Computed values

BaSe3 (C2/m) by PET-OMat-S (machine-learned potential) → volume per atom 30.3 Å^3/atom [experimental value: BaSe3 (P-421m): volume 28.15 Å³/atom (diffraction)]